Simulation summary

* Si2Ge3C (Imm2), at 20 GPa: DFT (r2SCAN) (remark: without LO-TO splitting) highest phonon wavenumber at q = 0 (without LO–TO splitting) 759 1/cm
* AlCu2GaO2Se2 (C2, no. 5): DFT (r2SCAN) (remark: without LO-TO splitting) highest phonon wavenumber at q = 0 (without LO–TO splitting) 729 1/cm
* HfMg2Ta (P4/mmm, no. 123): PET-OMat-S (machine-learned potential) (remark: without LO-TO splitting) highest phonon wavenumber at q = 0 (without LO–TO splitting) 290 1/cm
* Ru2PtIn (I4/mmm): DFT (PBEsol) (remark: without LO-TO splitting) highest phonon wavenumber at q = 0 (without LO–TO splitting) 238 1/cm
* orthorhombic cadmium diphosphide: DFT (r2SCAN) (remark: without LO-TO splitting) highest phonon wavenumber at q = 0 (without LO–TO splitting) 464 1/cm [measured: CdP2 (P43212): highest zone-centre phonon = 465.7 cm⁻¹ (single crystal, infrared reflectance)]
* GeSi7 (Cmm2): DFT (PBEsol) (remark: without LO-TO splitting) highest phonon wavenumber at q = 0 (without LO–TO splitting) 522 1/cm
* Hg5SSe4 (I-4, no. 82): DFT (PBEsol) (remark: without LO-TO splitting) highest phonon wavenumber at q = 0 (without LO–TO splitting) 245 1/cm
* AsBi2PY4 (P2/m, no. 10): DFT (PBEsol) (remark: without LO-TO splitting) highest phonon wavenumber at q = 0 (without LO–TO splitting) 255 1/cm